How well do first-principles methods describe Cu2HgI4 (P-42m)?

Volume. Calculations give 35.04 Å³/atom with DFT-PBE, 29.68 Å³/atom with DFT (LDA), 32.22 Å³/atom with PET-OMAD-S (machine-learned potential), 34.03 Å³/atom with GFN1-xTB (tight binding), 33.6 Å³/atom with DFT-r2SCAN, 34.6 Å³/atom with PET-OMat-S (machine-learned potential), 32.9 Å³/atom with PBE+D3(BJ), 31.97 Å³/atom with PET-OMat-S+D3(BJ) (machine-learned potential), 32.13 Å³/atom with DFT-PBEsol, 32.43 Å³/atom with r²SCAN+rVV10 and 31.36 Å³/atom with HSE06+D3. In the lab it is 32.40 Å³/atom (diffraction).

Lattice constant a. Calculations give 5.999 Å with DFT-PBEsol, 6.099 Å with DFT-r2SCAN and 6.165 Å with DFT-PBE. Measurements give 6.08 Å (diffraction).

Lattice constant c. Calculations give 6.453 Å with DFT-PBE, 6.327 Å with DFT-r2SCAN and 6.25 Å with DFT-PBEsol. Experiment gives 6.135 Å (diffraction).